Simulation summary

## B2 IrAl in Pm-3m, +0.75% strain applied along the [001] axis
r2SCAN results
remark: doubtful: the average over energy may be far from the value at the Fermi level itself, and can even change the other way
N(E) within ~0.2 eV of E_F: 0.283 states/eV per atom

## cubic intermetallic NpFe2 in Fd-3m
PBEsol+SOC results
remark: doubtful
N(E) within ~0.2 eV of E_F: 2.397 states/eV per atom
largest on-site spin moment: 0.005 μ_B
experimental value: ordered moment = 1.35 μB (polycrystal, for Fe, neutron diffraction)

## IrO3 in R-3c, +2% biaxial strain in the (11-20) plane, other dimensions held
r2SCAN results
N(E) within ~0.2 eV of E_F: 0.497 states/eV per atom
elastic strain energy: 8.097 meV per atom
mean in-plane stress σ_∥ (positive = tensile): 6.187 GPa

## rhombohedral AsS2 in R-3m
LDA results
N(E) within ~0.2 eV of E_F: 0.501 states/eV per atom